Crystal	Symmetry	System	Theory	Remark	Result	expt.
Al2B3N2P3	Cm	-	MACE-MPA-0 (machine-learned potential)	-	mean atomic volume 12 A^3/atom	-
Cr2Fe2C	P4/mmm	-	LAK	doubtful: the average over energy may be far from the value at the Fermi level itself, and can even change the other way	density of electronic states g(E) within roughly 0.2 eV on either side of the Fermi level 0.805 states/eV per atom	-
PbZrO3	P4mm	-	DFT (r2SCAN)	-	ΔHf -2.7 eV/atom	-
NbMo2	P-3m1	-	DFT (PBE)	without LO-TO splitting	maximum zone-center phonon frequency (no LO-TO splitting) 231 1/cm	-
NbP	I4_1md	+1% (001) biaxial strain	DFT (PBEsol)	without LO-TO splitting	maximum zone-center phonon frequency (no LO-TO splitting) 387 1/cm	unstrained NbP (non-centrosymmetric body-centred tetragonal (NbAs type), I41md): highest zone-centre phonon 389.2 cm⁻¹ (single crystal, 300 K, polarized micro-Raman)
MgSnN2	P3m1	-	PW91	-	elastic stiffness c44 49.12 GPa	-
InS	R3m	at 1.5 GPa	TASK	-	calculated band-gap energy 1.9 eV	InS (orthorhombic, Pnnm) at ambient pressure: band gap 2.11 eV (single crystal, 10 K, optical absorption)
ReSSe	P-1	+1% (001) biaxial strain	PBE+D3(BJ)	-	distance from Se to its farthest first-shell neighbor 2.634 Å; (001) out-of-plane strain -1.064 %	-